Task: estimate the DFT-PBE result for tetragonal SnF2 [P4_12_12, tetragonal] (+1% equibiaxial strain in (110)).
Answer: calculated smallest direct gap 3.843 eV

Q: What does B3LYP give for Mg2Cd2ZnHgTe6 [C2]?
A: The calculated smallest direct gap is 1.966 eV.

Q: What does LAK give for Zr3TiN4 [R-3m]?
A: The volume is 11.8 Å³ per atom.

Task: estimate the MACE-MPA-0 (machine-learned potential) result for rhombohedral Pd6GeBi [R-3m, rhombohedral].
Answer: volume 16.7 Å³ per atom

Task: estimate the LAK result for In2Ga3Al3N8 [Pm].
Answer: calculated band gap 1.85 eV

Task: estimate the DFT-PBEsol result for orthorhombic ZnHg2Cd2Te5 [Imm2, orthorhombic] (remark: doubtful: the gap is so narrow that the bands may be crossed or inverted).
Answer: calculated smallest direct gap 0.045 eV

In experiments on unstrained Ti4Cu3CaO12 (Im-3), the volume is 10.15 Å³/atom (diffraction).
Q: What does DFT-PBEsol give for cubic Ti4Cu3CaO12 [Im-3, cubic] (-1.5% equibiaxial strain in (111))?
A: The volume is 9.8 Å³ per atom.

Task: estimate the GW (G0W0 from PBE) result for monoclinic HfSSe [P2_1/m, monoclinic] (ε_[001] = -1.6%, uniaxial).
Answer: calculated smallest direct gap 1.380 eV

In the lab, CoSi (P213) shows a highest zone-centre phonon of 420 cm⁻¹ (single crystal, infrared reflectivity).
Task: estimate the DFT-r2SCAN result for B2 CoSi (remark: without LO-TO splitting).
Answer: highest zone-center phonon 294 cm⁻¹

Q: What does GLLB-SC give for Hf2GeSiO8 [I-4] (at 3 GPa)?
A: The calculated smallest direct gap is 7.685 eV.

Task: estimate the PBE0 result for rhombohedral ordered CdSe0.4Te0.6 [R3m, rhombohedral].
Answer: calculated smallest direct gap 1.553 eV

Task: estimate the DFT-PBEsol result for trigonal Sc2Ge2Se2S3 [P3m1, trigonal] (-1% equibiaxial strain in (0001)) (remark: doubtful: it includes the strain energy of another functional's geometry).
Answer: energy relative to the unstrained cell -6.071 meV/atom

Task: estimate the MACE-MPA-0+D3(BJ) (machine-learned potential) result for BiGa2N3 [Imm2] (remark: doubtful: the cell is unstable against strain in DFT).
Answer: shear modulus (Hill average) 41.73 GPa, Young's modulus (Hill average) 113.3 GPa, Poisson's ratio (Hill average) 0.358, longitudinal speed of sound in a polycrystal 4.915 km/s, transverse speed of sound in a polycrystal 2.311 km/s and elastic Debye temperature 322.6 K

Q: What does DFT-PBEsol give for GeSiO4 [I-4] (+1% uniaxial strain along [001])?
A: The mean transverse strain is -0.409 %.

Task: estimate the r2SCAN+D3(BJ) result for SI [Aea2].
Answer: calculated band gap 1.44 eV

Q: What does r2SCAN+D3(BJ) give for rutile (TiO2) (-1% equibiaxial strain in (001))?
A: The energy relative to the unstrained cell is 2.584 meV/atom and the mean in-plane stress, positive in tension is -4.079 GPa.